Calculated properties

crystal; symmetry; system; theory; remark; result; experimental value
ordered Mo0.5W0.5S2; #187; neutral Mo vacancy (V_{Mo}), 24-atom supercell, elemental reference states; PET-OMat-S+D3(BJ) (machine-learned potential); -; defect formation energy 6.64 eV; -
CoNa2O4Ru; #12; (010) surface, 4.5 Å thick film; PBE; -; "mean nearest-neighbour (NN) spacing 2.031 Å; film thickness (nucleus to nucleus) 3.489 Å; minimum interatomic distance 1.868 Å"; -
wurtzite MgTe; -; (11-20) surface, 11.4 Å thick film; PW91; -; surface energy per unit area 0.32 J/m²; -
AlGa3In2P6; #5; -; PBE+D3; -; harmonic average of the effective mass of holes over crystal directions 0.205 m₀; -
ordered In0.5Al1.5O3; #146; -; PBE+D3; doubtful: it includes the strain energy of another functional's geometry; ΔEf -2.79 eV per atom; -
tetragonal BaO3Ti; #99; -; PET-OMat-S+D3(BJ) (machine-learned potential); -; atomic volume 13.1 A^3/atom; volume 12.85 Å³/atom (diffraction)
Al2CuMg; #63; -; PBE; -; atomic volume 16.7 A^3/atom; volume 16.55 Å³/atom (diffraction)
Ag2BaHfO4; #12; -; HSE06@PBE; -; computed energy gap 3.26 eV; -
Al4CuRu; #166; (11-20) surface, 4.1 Å thick film; PBEsol; -; near-Fermi-level density of states (DOS, window half-width ≈ 0.2 eV) 0.751 states/eV per atom; -
CaP3; #12; -; r²SCAN; -; ΔEf -0.75 eV per atom; -
W; -; (001) surface slab, with a thickness of about 8 Å; PBE+rVV10L; -; vacuum work function 4.44 eV; -
GeHfO8TiZr; #3; -; PBEsol; doubtful; conduction-band effective mass 1.25 m₀; -